First-principles data

MgCdHg₃S₅ in No. 160, -4.5% biaxial strain in the (10-10) plane by r2SCAN meta-GGA -> calculated direct gap Eg,dir 0.378 eV
ScInN₂ in No. 160 by PBEsol+SOC -> calculated direct gap Eg,dir 1.272 eV
InAlP2 in P-4m2, +1.5% biaxial strain in the (110) plane, other dimensions held by DFT (PBEsol) -> calculated direct gap Eg,dir 1.432 eV [experiment: Al0.5In0.5P (alloy, F-43m): smallest direct gap 2.69 eV (film, 5 K)]
Ga₃Al₅As₈ in No. 160, on the lattice of Ga3Al5P8 by HLE16 -> calculated direct gap Eg,dir 2.077 eV